Computed values

monoclinic Ga3Sn (#8) | MACE-MPA-0 (machine-learned potential) | V/N: 22.9 Å^3/atom
Ni3O4 (Fd-3m), +1% biaxial strain in the (001) plane | DFT (PBEsol) (remark: without LO-TO splitting) | highest phonon wavenumber at q = 0 (without LO–TO splitting): 641 cm⁻¹
CuPt-ordered InAlP2 (R3m) | revTPSS | calculated band gap: 1.34 eV [experimental value: Al0.5In0.5P (alloy, F-43m): smallest direct gap = 2.61 eV (film, 6e+17 carriers per cm³, p-type cladding layer in laser structure, photoreflectance)]
rhombohedral ordered PbS0.5Se0.5 (#166), shear strain of +1.5% between the [1-100] and [0001] directions | MACE-MPA-0 (machine-learned potential) | lowest zone-center optical phonon frequency (negative if imaginary): 28.50 cm⁻¹
wurtzite lithium chloride | PBE+D3 (remark: doubtful: it includes the strain energy of another functional's geometry) | ΔE relative to the B1 phase: 0.99 meV atom⁻¹
GaAlAsSb (R3m), +1.5% shear strain between [1-100] and [11-20] | SevenNet-l3i5+D3(BJ) (machine-learned potential) | strain energy per atom: 0.482 meV atom⁻¹ | tangential stress: 0.405 GPa
GeSSe, two-dimensional (2D) nanosheet | HSE06 hybrid DFT | calculated band gap: 0.69 eV
w-boron nitride, -0.75% (0001) biaxial strain | GW (G0W0@PBEsol) | calculated band gap: 6.68 eV [experimental value: unstrained BN (hexagonal, P63/mmc): band gap = 6.4 eV (approximate)]
rhombohedral YTlO3 (#155) | r2SCAN meta-GGA | CBM effective mass: 0.29 m₀
orthorhombic SrPbTiSnO6 (#47), P = 2.5 GPa | DFT (PBE) (remark: doubtful) | hole effective mass (harmonic mean over directions): 0.604 m₀
MgCu2-type BaPd2, +0.8% (001) biaxial strain | TPSS (remark: doubtful) | electronic DOS in a window of about ±0.2 eV centered on the Fermi energy: 0.220 states/eV per atom
monoclinic AlW2Mo3 (#6) | r2SCAN meta-GGA | smallest first-neighbour distance of molybdenum: 2.686 Å | longest Mo bond length in the first coordination shell: 3.253 Å
monoclinic RuCo3NiSi10 (#8), uniaxial strain ε = -1% along [010] | DFT (PBEsol) | electronic DOS in a window of about ±0.4 eV centered on the Fermi energy: 0.349 states/eV per atom | strain energy per atom: 0.633 meV atom⁻¹ | uniaxial stress (tension positive): -1.565 GPa
orthorhombic Ag5PS4Cl2 (#38), uniaxial strain ε = +1% along [001] | DFT (PBEsol) | calculated band gap: 1.34 eV [experimental value: unstrained Ag5PS4Cl2 (Amm2): optical gap = 2.71 eV (at room temperature, by diffuse reflectance)]
tetragonal titanium monoaluminide (#123), in the MnAl lattice | DFT-LDA | electronic DOS in a window of about ±0.2 eV centered on the Fermi energy: 0.736 states/eV per atom | ⟨v_F⟩: 4.293 10⁵ m/s | Voigt–Reuss–Hill shear modulus: 105.9 GPa | isotropic Young's modulus in the Voigt–Reuss–Hill (VRH) scheme: 280.2 GPa | elastic constant C11: 354.2 GPa | elastic constant C12: 197.2 GPa [experimental value: unstrained TiAl (γ, P4/mmm): shear modulus = 75.7 GPa (298 K), Young's modulus = 175 GPa]
tetragonal ordered In0.25Ga0.25Al0.5N (#115) | r2SCAN meta-GGA | elastic constant C33: 259.1 GPa | elastic constant C44: 136.7 GPa | Poisson's ratio ν_H in the Hill approximation: 0.275 | Vickers hardness predicted by an empirical model: 15.02 GPa | longitudinal acoustic velocity (polycrystalline average): 7.875 km s⁻¹ | isotropic aggregate V_S: 4.387 km s⁻¹
monoclinic ordered In0.6Al0.4P0.8Sb0.2 (#8) | DFT-LDA | CBM effective mass: 0.09 m₀
SnPtS2Se2 (P3m1), +1.12% shear strain between [11-20] and [0001] | HSE06 hybrid DFT | calculated direct band gap: 1.592 eV
monoclinic AuAg3Sn4 (#12) | DFT (PBE) | ΔE_f: -0.01 eV/atom
cubic Mo2Fe21C6 (#225) | DFT (PBE) | maximum site-projected spin moment: 2.500 μ_B
24R-carborundum, -1% (0001) biaxial strain | PET-MAD-S 1.6+D3(BJ) (machine-learned potential) | V/N: 10.1 Å^3/atom [experimental value: unstrained SiC (24-layer polytype, R3m): volume = 10.37 Å³/atom (diffraction)]
orthorhombic ordered Zr0.75Hf0.25O2 (#25), uniaxial strain ε = +0.75% along [100] | DFT (PBEsol) | unit-cell parameter a: 3.605 Å | lattice constant b: 7.124 Å | unit cell dimension c: 5.162 Å | ρ: 7.266 g/cm^3 | average nearest-neighbor distance ⟨d_NN⟩: 2.070 Å | smallest first-neighbour distance of hafnium: 2.059 Å
cubic potassium metatantalate, initially R3c | DFT (PBEsol) | relative energy vs. the Pnma polymorph: -255.9 meV atom⁻¹
monoclinic ordered MoS1.5Se0.25Te0.25 (#6), shear strain of +2.25% between the [010] and [001] directions | PBE+D3(BJ) | calculated band gap: 0.52 eV